Calculated properties

1. fcc gold: DFT (PBEsol) lattice constant a 4.081 Å, density 19.24 g/cm³, mean distance to the nearest neighbour 2.886 Å, mean distance from Au to its 12 nearest neighbours 2.886 Å; vs lab value: a = 4.078 Å (fcc), density = 19.3 g/cm³ (native gold)
2. scrutinyite-type tin(IV) oxide: DFT (PBE) lattice constant a 4.789 Å, lattice constant b 5.825 Å, lattice constant c 5.305 Å; vs lab value: a = 4.714, b = 5.727, c = 5.214 Å (powder, X-ray diffraction, on the paper's own axes)
3. Ga5AlSb6 (P1): DFT (PBE) lattice constant a 4.402 Å, lattice constant b 7.633 Å, lattice constant c 11.62 Å
4. GeSeSnTe (Cm): DFT (PBEsol) lattice constant a 7.239 Å, lattice constant b 4.180 Å, lattice constant c 7.378 Å, density 6.266 g/cm³, mean distance to the nearest neighbour 2.854 Å, mean distance from Se to its 6 nearest neighbours 2.913 Å